1. Na<sub>2</sub>HfMoO<sub>6</sub> (R3): GW (G0W0@PBE) calculated band gap 3.0 eV
2. cubic cesium tin tribromide (Pm-3m): GW (G0W0@PBE) calculated band gap 1.2 eV
3. CaMoSe2Cl (I-4m2): r2SCAN calculated band gap 0.0 eV
4. zinc silicon nitride (ZnSiN<sub>2</sub>) (P3m1), +0.8% [1-100] uniaxial strain: HSE06@PBE calculated band gap 2.2 eV
5. ordered Zr<sub>0.25</sub>Ti<sub>0.75</sub>O<sub>2</sub> (C222), -0.8% [001] uniaxial strain: GFN1-xTB (tight binding) calculated band gap 1.7 eV
6. ZrWTe<sub>8</sub> (P422), -1% (110) biaxial strain: PBE calculated band gap 0.0 eV
7. VNb<sub>2</sub>TaO<sub>8</sub> (P2/m): LDA calculated band gap 0.0 eV
8. GeSi<sub>2</sub>O<sub>6</sub> (C222), -2% (100) biaxial strain: LDA calculated band gap 4.6 eV
9. ordered Mo<sub>0.5</sub>W<sub>0.5</sub> (Cmm2), constrained to the TaW lattice: PW91 calculated band gap 0.0 eV
10. spinel zirconium(IV) nitride: B3LYP calculated band gap 2.0 eV; vs experimental value: Zr3N4 (phase not stated): band gap 2.2 eV (approximate value)
11. Si7Ge (P-43m), -2.4% biaxial strain in the (001) plane: GFN1-xTB (tight binding) (remark: doubtful: the gap is so narrow that the bands may be crossed or inverted) calculated band gap 0.1 eV
12. TaSbMo<sub>2</sub>O<sub>11</sub> (R3m): HSE06 calculated band gap 4.4 eV
13. NbWMo<sub>2</sub> (Pm), +3% biaxial strain parallel to (001), zero out-of-plane strain: PBE calculated band gap 0.0 eV
14. ordered CsCl<sub>0.2</sub>Br<sub>0.8</sub> (I4/m), applied [100]–[001] shear of +3%: BLYP calculated band gap 4.2 eV
15. ordered Ge<sub>0.5</sub>Si<sub>0.5</sub>O<sub>2</sub> (P2<sub>1</sub>/c): r2SCAN calculated band gap 4.0 eV
16. ilmenite-type sodium niobium oxide: LDA calculated band gap 4.1 eV; vs experimental value: NaNbO3 (orthorhombic perovskite, Pbcm): band gap 3.45 eV
17. TiVSi4 (Amm2), -2.4% biaxial strain in the (010) plane: vdW-DF-cx calculated band gap 0.0 eV
18. WSSe (P-3m1): LDA (VWN) calculated band gap 0.6 eV; vs experimental value: WSSe (P3m1): optical gap 1.89 eV (film, 1 layer, 4 K, reflectance contrast and photoluminescence)
19. tetragonal CsPb<sub>2</sub>Cl<sub>5</sub> (I4/mcm), constrained to the CsPb<sub>2</sub>Br<sub>5</sub> lattice: HSE06@PBE calculated band gap 4.7 eV; vs experimental value: unstrained CsPb2Cl5 (I4/mcm): optical gap 4.46 eV (powder, diffuse reflectance onset)
20. CaPd<sub>2</sub>Ge<sub>2</sub> (I4/mmm), -1.5% (001) biaxial strain: r2SCAN calculated band gap 0.0 eV; vs experimental value: unstrained CaPd2Ge2 (I4/mmm): band gap 0 eV (a metal, no gap)
21. B2 cesium chloride: GW (G0W0@PBE) calculated band gap 7.9 eV; vs experimental value: band gap 8.2 eV
22. LiF (Fm-3m), at 5 GPa: HSE06@PBE calculated band gap 12.2 eV; vs experimental value: LiF (Fm-3m) at ambient pressure: band gap 13.6 eV (direct)
23. thallium lead iodide (TlPbI<sub>3</sub>) (Pm-3m): HSE06 calculated band gap 2.0 eV; vs experimental value: TlPbI3 (Cmcm): band gap 2.25 eV (single crystal)
24. Ga<sub>2</sub>PBr (R3m): LDA calculated band gap 1.0 eV